DFT results

C6H8N2O2 in P2_1/c / r2SCAN+D4 / volume: 8.5 Å³/atom [experiment: volume 9.31 Å³/atom (293 K, diffraction)]
InMg5Ni in P4/mmm / TPSS / volume: 20.5 Å³/atom
AgAu3Sn3 in Cm, under biaxial strain of -0.5% in the (100) plane / GGA-PBEsol / volume: 21.5 Å³/atom
C2HgN2Se2 in P2_1/c / rVV10 / volume: 21.5 Å³/atom
Bi2MnO9Pb3 in P-3m1 / CHGNet 0.3.0 (machine-learned potential) / volume: 15.1 Å³/atom
Hf2ZrTiN4 in C2/m / r2SCAN meta-GGA / volume: 11.2 Å³/atom
AlKSe2 in I-42d, 6 GPa / r2SCAN meta-GGA / volume: 24.2 Å³/atom
FeSi-type CoGe, under biaxial strain of +1.5% in the (111) plane / GGA-PBEsol / volume: 12.2 Å³/atom
C18H4Cl4As4S4 in P-1, at 0.5 GPa / HSE06+D3(BJ) / volume: 15.1 Å³/atom
Cu2CdO4 in I41/a / r2SCAN meta-GGA / volume: 10.7 Å³/atom
AgAsNP in I2_12_12_1 / GGA-PBEsol / volume: 16.3 Å³/atom
Hf3TaS2Te5Se in Pm, -1.5% biaxial strain in the (010) plane / r2SCAN+D3(BJ) / volume: 26.6 Å³/atom